With HSE, we obtain for Ta<sub>6</sub>AgAu<sub>3</sub> (Amm2) a volume of 18 Å³ per atom.
With PET-OMat-S (machine-learned potential), we obtain for Nb<sub>4</sub>CN (C2/m) a volume of 14 Å³ per atom.
With DFT-LDA, we obtain for Sn2Ge2STe3 (R3m) (+3% biaxial strain in the (0001) plane) a volume of 27 Å³ per atom.
With rVV10, we obtain for YHBrI (P6<sub>3</sub>mc) a volume of 25 Å³ per atom.
With HSE, we obtain for L12 Ni3Ge (Pm-3m) (-3% biaxial strain in the (111) plane) a volume of 11 Å³ per atom.
With HSE, we obtain for Na3Sr3AsSb2 (P-62m) (at 1.5 GPa) a volume of 29 Å³ per atom.
With PET-OMat-S (machine-learned potential), we obtain for RbCdCl<sub>3</sub> (P6<sub>3</sub>/mmc) (+1.5% biaxial strain parallel to (10-10)) a volume of 32 Å³ per atom. In experiments on unstrained RbCdCl3 (Pnma), the volume is 26.90 Å³/atom (diffraction).
Calculations on Rh<sub>2</sub>PdSi<sub>2</sub> (P4/mbm) with r²SCAN yield a volume of 13 Å³ per atom.